Computed values

* CdZn3STe3 (#6): HLE16 calculated largest energy gap near the Fermi level 1.815 eV, calculated HOMO-LUMO gap 1.815 eV
* ScNiAlO4 (#74), neutral Sc-on-Ni antisite (Sc_Ni), 28-atom cell: DD-PBE0 (remark: not the ground state) calculated largest energy gap near the Fermi level 1.438 eV, calculated HOMO-LUMO gap 0.000 eV, total spin magnetic moment of the cell 5 μ_B, maximum local spin moment 1.702 μ_B
* GeO2 (germania) (#87): HSE06 hybrid DFT calculated largest energy gap near the Fermi level 4.972 eV, calculated HOMO-LUMO gap 4.972 eV [expt.: GeO2 (rutile, P42/mnm): band gap = 4.68 eV]
* LaGaSe2 (#31), neutral vacant Ga site (Va_Ga), 32-atom cell: HSE06 hybrid DFT calculated largest energy gap near the Fermi level 1.925 eV, calculated HOMO-LUMO gap 0.000 eV
* Rb2LaBiS4 (#10), neutral vacant S site (Va_S) (next to 2 Bi and 1 La), 32-atom cell: HSE06 hybrid DFT calculated largest energy gap near the Fermi level 1.710 eV, calculated HOMO-LUMO gap 1.710 eV
* Cs2RbFeF6 (#225), Co incorporated on the Fe sublattice (Co_Fe), 1 in 4: HSE06 hybrid DFT (remark: doubtful: the run may have ended in a false, metastable or unconverged electronic or spin state) calculated largest energy gap near the Fermi level 4.894 eV, calculated HOMO-LUMO gap 4.894 eV, total spin magnetic moment of the cell 15 μ_B
* SnSiGe2 (#115), neutral Ge-on-Si antisite (Ge_Si), 32-atom cell: HSE06 hybrid DFT calculated largest energy gap near the Fermi level 0.553 eV, calculated HOMO-LUMO gap 0.553 eV
* 3R delafossite YCuO2, La incorporated on the Y sublattice (La_Y), 1 in 7: HISS calculated largest energy gap near the Fermi level 4.465 eV, calculated HOMO-LUMO gap 4.465 eV [expt.: undoped YCuO2 (phase not stated): optical gap = 3.5 eV]
* Ba2H3I (#164): TASK calculated largest energy gap near the Fermi level 3.953 eV, calculated HOMO-LUMO gap 3.953 eV
* In2Ga3As4Sb (#119), neutral Ga-on-In antisite (Ga_In), 30-atom cell: HISS+SOC calculated largest energy gap near the Fermi level 0.504 eV, calculated HOMO-LUMO gap 0.504 eV
* CdZnSSe (P-4m2), Te substituting for S, 1 in 8: GW (G0W0@HSE06) calculated largest energy gap near the Fermi level 2.149 eV, calculated HOMO-LUMO gap 2.149 eV [expt.: Cd0.5Zn0.5S0.5Se0.5 (wurtzite, P63mc): band gap = 2.43 eV (film, 300 K, optical transmission)]
* In2Ga6P7As (Cm): r2SCAN meta-GGA calculated largest energy gap near the Fermi level 1.357 eV, calculated HOMO-LUMO gap 1.357 eV
* NbCl3Br (#12): HSEsol calculated largest energy gap near the Fermi level 1.959 eV, calculated HOMO-LUMO gap 1.959 eV
* Cs2LiBiCl6 (#225), Zr incorporated on the Bi sublattice (Zr_Bi), 1 in 4: DD-RSH-CAM (remark: doubtful) calculated largest energy gap near the Fermi level 3.090 eV
* RbLiPbCl6 (#149): DD-RSH-CAM (remark: doubtful) calculated largest energy gap near the Fermi level 4.635 eV
* HfSn3S7Se (#8), neutral Se-on-Sn antisite (Se_Sn) (next to 5 S and 1 Se), 24-atom cell: HSE06+D3(BJ) calculated largest energy gap near the Fermi level 0.688 eV, calculated HOMO-LUMO gap 0.688 eV